DFT results

orthorhombic Cs2PdS2 in Cmc21, no. 36, -3.6% biaxial strain in the (100) plane
functional: evGW0@r2SCAN
computed band gap: 2.66 eV

LiLuNiSi in F-43m
functional: hybrid DFT (HSE06)
computed band gap: 0.81 eV

monoclinic AsIn3Sb2 in Cm, no. 8
functional: hybrid DFT (HSE06)
computed band gap: 0.00 eV

tetragonal PdRuSi in P4/nmm, no. 129, on the lattice of CoPdSi
functional: DFT (r2SCAN)
computed band gap: 0.00 eV

monoclinic BGeLiS4 in C2, no. 5
functional: evGW0@r2SCAN
computed band gap: 2.81 eV

TiZr2S5Se in Cm
functional: M05-2X
computed band gap: 3.51 eV

monoclinic GaHg2NaS4 in C2, no. 5
functional: GW (G0W0 from HSE06)
computed band gap: 2.14 eV

rhombohedral C4Ge3Si5Sn2 in R3m, no. 160, at 1 GPa
functional: r2SCAN+rVV10
computed band gap: 0.00 eV

cubic AlCoPtRu in F-43m, no. 216
functional: hybrid DFT (HSE06)
computed band gap: 0.00 eV

BaPtGe2 in R-3m
functional: DFT (LDA)
computed band gap: 0.00 eV

hexagonal AgAuK2Te2 in P-6m2, no. 187
functional: DFT (r2SCAN)
computed band gap: 0.00 eV

D022-type trinickel aluminide
functional: rSCAN
computed band gap: 0.00 eV
observed: Ni3Al (Cu3Au type, Pm-3m): band gap 0 eV (a metal, no gap)

orthorhombic NO2SiY in Imma, no. 74
functional: LAK
computed band gap: 3.14 eV

triclinic Ga2Mg3N8P2Zn in P1, no. 1
functional: optB86b-vdW
computed band gap: 2.57 eV

trigonal AgCu2Ni3 in P-3m1, no. 164
functional: HSEsol
remark: doubtful: the cell isn't fully relaxed
computed band gap: 0.00 eV

In5AlP4As2 in P3m1, +1% biaxial strain in the (11-20) plane
functional: DFT (r2SCAN)
computed band gap: 0.59 eV

monoclinic Br2ISn in C2/m, no. 12, -1% biaxial strain in the (001) plane
functional: rev-vdW-DF2
computed band gap: 1.63 eV

tetragonal Ag2AlTi in P4/mmm, no. 123, on the lattice of TiCu2Al
functional: hybrid DFT (HSE06)
computed band gap: 0.00 eV

C9H7N5 in P-1, at 1.5 GPa
functional: HSE06+D3
computed band gap: 4.65 eV

C4H8N2O2Te in P-1
functional: evGW@r2SCAN
computed band gap: 5.34 eV

hexagonal CsCuSe in P63/mmc, no. 194, on the lattice of TlCuSe
functional: r2SCANh
computed band gap: 1.66 eV

UCuP2 in I4/mmm, +4.5% biaxial strain in the (001) plane
functional: DFT (r2SCAN)
computed band gap: 0.00 eV

tetragonal Ge2HfTa2 in P4/mbm, no. 127, +1% uniaxial strain along [110]
functional: hybrid DFT (HSE06)
computed band gap: 0.00 eV

antiferrodistortive strontium titanium oxide
functional: LAK
computed band gap: 2.58 eV
observed: band gap 3.2 eV (single crystal, 4.2 K, spectroscopic ellipsometry)

MnPdP in Pmmn, spins up-down-up-down
functional: LDA+SOC
computed band gap: 0.00 eV

layered perovskite SRO214
functional: DFT (r2SCAN)
computed band gap: 0.00 eV

K3NbO4 in I-42m
functional: DD-r2SCANH
computed band gap: 7.24 eV

triclinic Mg2MnO6Te in P1, no. 1, spins up-up-down
functional: optPBE-vdW
computed band gap: 0.36 eV

N in P63/mmc, -1% biaxial strain in the (0001) plane
functional: HSE06+D3
computed band gap: 9.22 eV
observed: N2 (Pa-3): optical gap 8.5 eV (film, 6 K, VUV absorption)

monoclinic Cs2NiRh2S4 in Cm, no. 8
functional: hybrid DFT (HSE06)
computed band gap: 0.49 eV

MnGa2Se4 in I-4, -0.5% uniaxial strain along [001]
functional: PBEsol+DMFT
computed band gap: 2.04 eV
observed: unstrained MnGa2Se4 (I-4): band gap 2.5 eV (single crystal, 298 K, optical absorption edge)

triclinic C8H26Al2N4 in P-1, no. 2
functional: rSCAN
computed band gap: 4.03 eV